Computed values

- FeBrCl in P2221: DFT (r2SCAN) largest atomic moment 3.36 μB, magnetisation 0.00 T, lead of parallel spins over the best other order -25 meV per magnetic atom
- Ni4Mn3Sb3 in I-4m2, #119: DFT (r2SCAN) largest atomic moment 3.96 μB, magnetisation 0.92 T, size of the spin polarisation at Fermi level 3 %, lead of parallel spins over the best other order 87 meV per magnetic atom
- CuCaSi in P6_3/mmc, #194: DFT (r2SCAN) (remark: the magnetic order is undecided) largest atomic moment 0.04 μB, magnetisation 0.04 T, size of the spin polarisation at Fermi level 46 %
- Pt3U in Pm-3m, #221: DFT (r2SCAN) largest atomic moment 2.00 μB, magnetisation 0.35 T, size of the spin polarisation at Fermi level 93 %, lead of parallel spins over the best other order 17 meV per magnetic atom; vs experiment: Pt3U (P63/mmc): ordered moment 0.02 μB (for U, neutron diffraction)
- Ga4Ni3Co2 in P-31m, #162: DFT (r2SCAN) largest atomic moment 1.83 μB, magnetisation 0.03 T, size of the spin polarisation at Fermi level 7 %, lead of parallel spins over the best other order -24 meV per magnetic atom
- L21 SnZrCo2: DFT (r2SCAN) largest atomic moment 1.25 μB, magnetisation 0.38 T, size of the spin polarisation at Fermi level 100 %, lead of parallel spins over the best other order 119 meV per magnetic atom; vs experiment: saturation moment per atom 0.45 μB (polycrystal, SQUID magnetometry)
- PtPdRh2 in R3m, #160: DFT (r2SCAN) (remark: the magnetic order is undecided) largest atomic moment 0.31 μB, magnetisation 0.17 T, size of the spin polarisation at Fermi level 12 %, lead of parallel spins over the best other order 1 meV per magnetic atom
- RhU2C2 in I4/mmm, #139: DFT (r2SCAN) largest atomic moment 1.18 μB, magnetisation 0.41 T, size of the spin polarisation at Fermi level 73 %, lead of parallel spins over the best other order 22 meV per magnetic atom
- Ni2La in P6/mmm, #191: DFT (PBE) largest atomic moment 0.12 μB, magnetisation 0.04 T, size of the spin polarisation at Fermi level 18 %, lead of parallel spins over the best other order 0.2 meV per magnetic atom
- yttrium monochloride (YCl) in R-3m, #166: r²SCAN+rVV10 (remark: the magnetic order is undecided) largest atomic moment 0.27 μB, magnetisation 0.18 T, size of the spin polarisation at Fermi level 81 %, lead of parallel spins over the best other order 1 meV per magnetic atom
- Gd5Pd2Bi in I4/mcm: DFT (r2SCAN) largest atomic moment 7.39 μB, magnetisation 2.13 T, size of the spin polarisation at Fermi level 40 %, lead of parallel spins over the best other order 22 meV per magnetic atom
- UAsTe in P4/nmm, #129: DFT (r2SCAN) (remark: the magnetic order is undecided) largest atomic moment 2.42 μB, magnetisation 0.38 T, size of the spin polarisation at Fermi level 82 %, lead of parallel spins over the best other order 1 meV per magnetic atom; vs experiment: UAsTe (UGeTe type, I4/mmm): ordered moment 1.6 μB (for U); UAsTe (I4/mmm): saturation moment per atom 0.43 μB (magnetization)
- GdRb5O4 in I-4m2, #119: DFT (r2SCAN) (remark: the magnetic order is undecided) largest atomic moment 6.81 μB, magnetisation 0.30 T, lead of parallel spins over the best other order 0.0 meV per magnetic atom
- MnBrCl in Pmm2, #25: r²SCAN+rVV10 largest atomic moment 4.22 μB, magnetisation 0.00 T, lead of parallel spins over the best other order -78 meV per magnetic atom
- rutile manganese(IV) oxide: r²SCAN+U largest atomic moment 2.52 μB, magnetisation 0.00 T, lead of parallel spins over the best other order -31 meV per magnetic atom; vs experiment: ordered moment 2.34 μB (rutile, for Mn, neutron scattering)
- NbNi2Se6 in P-3m1, #164: r²SCAN+rVV10 (remark: the magnetic order is undecided) largest atomic moment 0.14 μB, magnetisation 0.03 T, size of the spin polarisation at Fermi level 32 %, lead of parallel spins over the best other order 1 meV per magnetic atom
- Eu2BeSiF2 in R3m: hybrid DFT (HSE06) largest atomic moment 6.77 μB, magnetisation 1.46 T, lead of parallel spins over the best other order 0.0 meV per magnetic atom
- Mg2EuSb2 in P-3m1, #164: r²SCAN+rVV10 (remark: the magnetic order is undecided) largest atomic moment 6.92 μB, magnetisation 0.00 T, lead of parallel spins over the best other order 0.0 meV per magnetic atom; vs experiment: saturation moment per atom 1.4 μB (trigonal CaAl2Si2-type, single crystal, in a saturating field, 1.8 K, isothermal magnetization up to 5.5 T)
- SnCuF6 in P-1, #2: DFT (r2SCAN) largest atomic moment 0.80 μB, magnetisation 0.00 T, lead of parallel spins over the best other order -1 meV per magnetic atom
- Au2Zr in I4/mmm, #139: r²SCAN+rVV10 largest atomic moment 0.21 μB, magnetisation 0.00 T, size of the spin polarisation at Fermi level 0.0 %, lead of parallel spins over the best other order -1 meV per magnetic atom
- Mo3As4 in C2/m, #12: DFT (r2SCAN) largest atomic moment 0.81 μB, magnetisation 0.00 T, size of the spin polarisation at Fermi level 0.0 %, lead of parallel spins over the best other order -26 meV per magnetic atom
- CrLiGeO4 in Pmc2_1, #26: r²SCAN+U largest atomic moment 2.41 μB, magnetisation 0.00 T, lead of parallel spins over the best other order -33.8 meV per magnetic atom
- ZnV4Ge2Si in I4/mcm, #140: DFT (r2SCAN) largest atomic moment 1.31 μB, magnetisation 0.00 T, size of the spin polarisation at Fermi level 0.0 %, lead of parallel spins over the best other order -50 meV per magnetic atom
- Gd2Ni in P63/mmc: DFT (r2SCAN) (remark: the magnetic order is undecided) largest atomic moment 7.16 μB, magnetisation 2.24 T, size of the spin polarisation at Fermi level 13 %, lead of parallel spins over the best other order 3 meV per magnetic atom